Pt3Cu in P-6m2, on the lattice of Co3Cu | PBEsol | DOS within ~0.2 eV of E_F 0.714 states/eV per atom | mean Fermi speed 6.052 10⁵ m/s | intraband plasma frequency ω_p (isotropic average) 9.405 eV | intraband plasma energy for polarisation parallel to the basal plane 10.10 eV | intraband plasma energy for polarisation parallel to the c axis 7.844 eV | directionally averaged resistivity–mean free path product 4.632 10⁻¹⁶ Ω m²
InScN2 in P3m1, trigonal | PBEsol | c33 158.1 GPa | c44 48.33 GPa
AlCu2GaO4 in P-3m1, trigonal | mBJ (remark: doubtful) | directionally averaged hole effective mass (harmonic mean) 4.924 mₑ
HfVO4 in Pc, monoclinic, ferromagnetic | RPBE | DOS within ~0.4 eV of E_F 0.320 states/eV per atom | degree of spin polarisation around E_F 99.49 % | maximum site-projected spin moment 1.002 μB
Ga2Al2Sb3As in Pm, monoclinic | PET-OMat-S (machine-learned potential) | enthalpy of formation -0.2 eV/atom
LaMn3Si2 in P6/mmm, hexagonal, ferromagnetic | LDA | DOS within ~0.4 eV of E_F 0.854 states/eV per atom | degree of spin polarisation around E_F -39.13 % | maximum site-projected spin moment 2.118 μB
CdZn4Se5 in R3m, rhombohedral | LAK | theoretical smallest direct gap 1.896 eV [lab value: Cd0.2Zn0.8Se (alloy, zincblende, F-43m): band gap = 2.37 eV (film, 300 K, spectroscopic ellipsometry)]
Fe3NiB2 in Cmcm, orthorhombic, (001) plane strained biaxially by +2% | PET-OMat-S (machine-learned potential) | V/N 9 Å3/atom